Computed values

Formula  Space group  Functional  Cell volume per atom [Å³ per atom]  experiment
ordered Sn₀.₅Ge₀.₅O  P4mm  r2SCAN  15.9  -
Hf₂B₂Bi  P6̄m2  r2SCAN  15.2  -
NaSc(SeO₃)₂  P3̄  r2SCAN+rVV10  15.2  NaSc(SeO3)2 (Pnma): volume = 14.24 Å³/atom (298 K, diffraction)
GeTe₂  P3̄m1  PBEsol  26.7  -
rock-salt CaS  Fm-3m  r2SCAN  23.1  volume = 23.03 Å³/atom (diffraction)
BaCu₃Te₃  P6₃/m  r2SCAN+rVV10  27.6  -
K4ZnOS2  P21/c  HSE06  24.7  -
Ti₂BN  Cmcm  r2SCAN  10.1  -